Simulation summary

* VZr2S6 (P-31m): DFT (LDA) electronic DOS in a window of about ±0.4 eV centered on the Fermi energy 0.480 states/eV per atom, spin polarization near EF 67.57 %, maximum site-projected spin moment 0.942 μ_B
* Se1 V1 (P63/mmc), biaxial ε∥ = -0.8%, (0001) plane: TPSS (remark: not the ground state) electronic DOS in a window of about ±0.2 eV centered on the Fermi energy 0.605 states/eV per atom, mean carrier speed at the Fermi energy 2.657 10⁵ m/s, spin polarization near EF 36.66 %, maximum site-projected spin moment 2.386 μ_B
* Al1 Ga2 In1 P4 (Amm2): MACE-MPA-0 (machine-learned potential) E_form -0.40 eV per atom
* NbW2RuC4 (Cmm2): mBEEF electronic DOS in a window of about ±0.2 eV centered on the Fermi energy 0.231 states/eV per atom
* Cr1 V1 Zr2 (R-3m): DFT-PBEsol longitudinal acoustic velocity (polycrystalline average) 4.780 km s⁻¹, isotropic aggregate VS 2.277 km s⁻¹, Debye temperature from elastic constants 295.1 K
* Ag3 Si2 Sr1 (P6/mmm): SevenNet-0 (machine-learned potential) E_form -0.11 eV per atom
* Ag3Tl2BiO6 (C2/m), +1.6% biaxial strain in the (100) plane: DFT-r2SCAN E(ε) − E(0) 2.601 meV atom⁻¹, direction-averaged in-plane stress σip (positive for tension) 1.570 GPa
* Li1 S2 Sc1 (P-3m1): PET-OMAD-S (machine-learned potential) volume per atom 17.4 Å^3/atom
* wurtzite GaN (P63mc), -2.4% uniaxial strain along [1-100]: Tersoff (force field) volume per atom 11.3 Å^3/atom [observed: unstrained GaN (P63mc): volume 11.52 Å³/atom (diffraction)]
* Si4 Ta3 Ti3 (Amm2): AM05 (remark: doubtful: it includes the strain energy of another functional's geometry) E_form -0.83 eV per atom
* TiNb2N (P4/nmm): DFT-r2SCAN computed electronic band gap 0.00 eV
* Ni1 Ru1 Ta1 W1 (Pmmm): DFT-r2SCAN λe-ph 0.512, conduction-electron mean free path at 300 K 5.708 nm
* Ca2IrRhN2 (Pmmm): PBEsol+DMFT maximum dynamically screened moment of a d shell in the paramagnetic state 0.090 μ_B, instantaneous d-shell moment (maximum over sites) 1.204 μ_B, mass enhancement factor 1.060
* Heusler MnPd2Ge (Fm-3m): DFT-r2SCAN magnetic moment per atom 1.08 μ_B/atom [observed: saturation moment per atom 0.8 μB (L21, spontaneous magnetisation at 4.2 or 5 K)]
* antiperovskite Sr3PbO (Pm-3m), biaxial ε∥ = +1%, (110) plane: HISS+SOC volume per atom 27.5 Å^3/atom [observed: unstrained Sr3PbO (Pm-3m): volume 27.32 Å³/atom (diffraction)]
* Al3P2As (Pmn21): DFT-PBEsol volume per atom 21.3 Å^3/atom